DFT results

## Pt3Ge (space group #221), with the lattice vectors of Ni3Ge
HSE results
calculated band gap: 0.0 eV

## Ta3MoGa2C2 (space group #156)
LDA results
calculated band gap: 0.0 eV

## ZrTiTa2Mo6 (space group #38), (001) biaxial strain, ε∥ = -1.5%, ε⊥ = 0
r²SCAN results
calculated band gap: 0.0 eV

## Ga4NAs2Sb (space group #121), at a pressure of 1.5 GPa
WC results
calculated band gap: 0.3 eV

## zinc-blende BeS (space group #216)
DD-r²SCANH results
calculated band gap: 4.7 eV
measured: band gap = 5.5 eV

## SnS2 (space group #58), with the lattice vectors of PbS2
HSE results
calculated band gap: 0.9 eV
measured: SnS2 (P-3m1): band gap = 2.28 eV (single crystal, p-type, halogen-free vapor transport, 5% excess sulfur)

## Cu2Sn3 (space group #164)
HSE results
calculated band gap: 0.0 eV

## SnGe (space group #164), (0001) biaxial strain, ε∥ = +1.6%, ε⊥ = 0
HSE results
calculated band gap: 0.0 eV

## Li5PS (space group #123)
DSH results
calculated band gap: 2.6 eV

## Ca2Sc2O5 (space group #123)
B3LYP results
calculated band gap: 4.2 eV

## rock-salt ZrO (space group #225)
TM results
calculated band gap: 0.0 eV

## Pb3CdS2Se2 (space group #160)
r²SCANh+SOC results
calculated band gap: 0.9 eV

## VFeF6 (space group #148), +1% (0001) biaxial strain
HSE results
remark: doubtful
calculated band gap: 2.5 eV

## La6Sb3Se2S (space group #12), [010] axis strained by +3%, remaining dimensions unchanged
HSE results
calculated band gap: 0.0 eV

## V2Zn5Fe (space group #21)
HSE12s results
remark: doubtful: the cell isn't fully relaxed
calculated band gap: 0.0 eV

## RbCdSbBr3Cl3 (space group P1)
HSE results
calculated band gap: 4.0 eV

## HfCoNiSi3 (space group R3m), at 4 GPa
r²SCAN-L results
calculated band gap: 0.0 eV

## RbHgBiF6 (space group #149)
r²SCAN0 results
calculated band gap: 6.0 eV

## TiTaMo2 (space group Pmmm)
HSE results
calculated band gap: 0.0 eV

## AgAlSe2 (space group #115), +2.4% (001) biaxial strain
HSE results
calculated band gap: 1.7 eV
measured: unstrained AgAlSe2 (I-42d): band gap = 2.55 eV

## CsSrH2F (space group #123), at a pressure of 1.5 GPa
r²SCAN+D3(BJ)-ATM results
calculated band gap: 3.1 eV

## K4H3F (space group I4/mmm)
DD-r²SCANH+SOC results
calculated band gap: 6.8 eV

## SrZn4S5 (space group C2/m)
HSE12s results
calculated band gap: 2.2 eV

## Sc2SbBi (space group P63/mmc), +0.5% biaxial strain in the (0001) plane
BEEF-vdW results
calculated band gap: 0.0 eV